Simulation summary

compound & space group & case & method & remark & result & experimental value \\
\hline
Nb2CN & P-3m1 & neutral Nb vacancy, 36-atom cell, from the pure elements & PET-OMAD-S (machine-learned potential) & - & ΔE$_{f}$ 4.4 eV & - \\
In$_{2}$Al$_{4}$P$_{3}$As$_{3}$ & Cm & - & PET-OMat-S (machine-learned potential) & - & enthalpy of formation -0.4 eV per atom & - \\
HfTaN$_{2}$(11$\bar{2}$0) surface & P$\bar{6}$m2 & 4.5 Å thin film & DFT (r2SCAN) & - & WF 4.1 eV & - \\
BiSbSeTe2 & - & Br substituting for Te (next to 2 Bi and 1 Sb) in a sheet, 1 in 8 & DFT (PBE) & doubtful & WF 4.3 eV & - \\
Ag & - & (111)-cut slab, approximately 9 Å thick, with Cu on the outermost Ag sites & DFT (r2SCAN) & - & WF 4.5 eV & - \\
HfNb$_{3}$Ti$_{2}$C$_{6}$ & C2/m & - & DFT (PBEsol) & - & atomic volume 11 Å³ per atom & - \\
TaTe$_{4}$ & P4/mcc & - & DFT (PBE) & - & atomic volume 31 Å³ per atom & TaTe4 (P4cc): volume 28.89 Å³/atom (diffraction) \\
LuReNiAl & F-43m & - & DFT (PBEsol) & without LO-TO splitting & ω$_{max}$(Γ) 278 cm-1 & - \\
HfNbAlC & P-3m1 & B substituting for C (next to 6 Nb), 1 in 8 & PET-OMAD-S (machine-learned potential) & - & substitutional energy 0.3 eV & - \\
ordered Mg$_{0.25}$Cd$_{0.5}$Zn$_{0.25}$Te & Amm2 & tellurium-site bismuth (next to 2 Cd, 1 Mg and 1 Zn), 1 out of 16 & DFT (PBEsol) & - & substitutional energy 2.0 eV & - \\
AlSb & F-43m & Te substituting for Sb, 25% Te & DFT (PBE) & - & a-axis length 6.281 Å; mean distance between the dopant and its 4 nearest neighbours 2.781 Å; change in cell volume per atom 2.409 % & - \\
rocksalt ZrN(001) surface & Fm$\bar{3}$m & 11.5 Å thin film & DFT (PBE) & - & specific surface energy 1.4 J m-2 & - \\